Crystal	Space group	System	Method	Volume [Å³ per atom]	measured
Co2 Pd1 Si6	P$\bar{3}$m1, #164	-	r2SCAN meta-GGA	14	-
S2 V1	P$\bar{3}$m1, #164	(0001) biaxial strain, ε = +2.4%	r²SCAN+rVV10	18	-
As1 Sb3 Se3	R3m, #160	+1.2% axial strain in the [1$\bar{1}$00] direction	r²SCAN+rVV10	31	-
Nb1 O8 Sc1 Ta1 Y1	P2, #3	-1.2% axial strain in the [001] direction	r2SCAN meta-GGA	12	-
CaF2-type CoSi$_2$	-	-	r2SCAN meta-GGA	13	volume 12.87 Å³/atom (diffraction)
CdZnSeTe	R3m	+1% uniaxial strain along [1-100]	PET-MAD-S 1.6 (machine-learned potential)	29	-
CoO	P42/mmc	-	DFT (PBEsol)	9	CoO (Fm-3m): volume 9.68 Å³/atom (diffraction)
CsCu3S2	P-3m1	-	PET-MAD-S 1.6 (machine-learned potential)	27	-